pyrite FeS2 [Pa-3, cubic] / BLYP / sound velocity, longitudinal 7.65 km s⁻¹ / shear-wave speed 4.89 km s⁻¹ / Debye characteristic temperature 658 K [experiment: longitudinal speed of sound 8000 m/s (pyrite, average velocity for the mineral), transverse speed of sound 5.05 km/s (pyrite, mean value for mineral), Debye temperature 645 K (from Debye-type fit to thermal expansion)]
NiO [Fm-3m, cubic] / rev-vdW-DF2 / sound velocity, longitudinal 6.70 km s⁻¹ / shear-wave speed 3.35 km s⁻¹ / Debye characteristic temperature 532 K [experiment: longitudinal speed of sound 6.6 km/s (293 K), transverse speed of sound 3.65 km/s (298 K), Debye temperature 578 K (NaCl type, from elastic constants)]
ε-FeSi [P213] / r²SCAN+rVV10 / sound velocity, longitudinal 7.76 km s⁻¹ / shear-wave speed 4.64 km s⁻¹ / Debye characteristic temperature 689 K [experiment: Debye temperature 690 K (from elastic constants, ultrasonic elastic constants)]
BaMn2Sb2 [I4/mmm] / optB86b-vdW / sound velocity, longitudinal 3.37 km s⁻¹ / shear-wave speed 1.85 km s⁻¹ / Debye characteristic temperature 205 K [experiment: Debye temperature 202 K (tetragonal ThCr2Si2-type, calorimetric, heat capacity)]
ZnO / SCAN / sound velocity, longitudinal 6.16 km s⁻¹ / shear-wave speed 2.86 km s⁻¹ / Debye characteristic temperature 420 K [experiment: longitudinal speed of sound 5.96 km/s (Voigt-Reuss-Hill average of measured elastic constants), transverse speed of sound 2.84 km/s (Voigt-Reuss-Hill average of measured elastic constants), Debye temperature 416 K]
β-pyrochlore RbOs2O6 / r²SCAN+D3 / sound velocity, longitudinal 5.88 km s⁻¹ / shear-wave speed 3.43 km s⁻¹ / Debye characteristic temperature 466 K [experiment: Debye temperature 186 K (β-pyrochlore)]
chalcopyrite CuGaSe2 / BLYP / sound velocity, longitudinal 4.13 km s⁻¹ / shear-wave speed 2.33 km s⁻¹ / Debye characteristic temperature 264 K [experiment: Debye temperature 262 K (extrapolated to 0 K)]
Eu [Im-3m, cubic] / LAK / sound velocity, longitudinal 2.42 km s⁻¹ / shear-wave speed 1.38 km s⁻¹ / Debye characteristic temperature 122 K [experiment: Eu (bcc, Im-3m): Debye temperature 127 K (0 K)]
Na2Ti2As2O [I4/mmm] / PBE+D3 / sound velocity, longitudinal 5.50 km s⁻¹ / shear-wave speed 3.12 km s⁻¹ / Debye characteristic temperature 388 K
EuIr2Si2 [I4/mmm, tetragonal] / GGA-PBEsol / sound velocity, longitudinal 5.03 km s⁻¹ / shear-wave speed 3.00 km s⁻¹ / Debye characteristic temperature 385 K [experiment: Debye temperature 270 K (single crystal, calorimetric, low-temperature specific heat)]
NaCl / r²SCAN+rVV10 / sound velocity, longitudinal 4.88 km s⁻¹ / shear-wave speed 2.84 km s⁻¹ / Debye characteristic temperature 333 K [experiment: longitudinal speed of sound 4.666 km/s (isotropic speed), transverse speed of sound 2.59 km/s (halite, isotropic polycrystalline average), Debye temperature 308 K (calorimetric)]
3C-SiC [F-43m] / rev-vdW-DF2 / sound velocity, longitudinal 12.1 km s⁻¹ / shear-wave speed 7.68 km s⁻¹ / Debye characteristic temperature 1139 K [experiment: longitudinal speed of sound 11.2 km/s (cubic), Debye temperature 1200 K (3C, 300 K); SiC (P63mc): transverse speed of sound 7.62 km/s (ceramic, pressureless sintered Regular Hexoloy, residual porosity, density 3.152 g/cm3, ultrasonic)]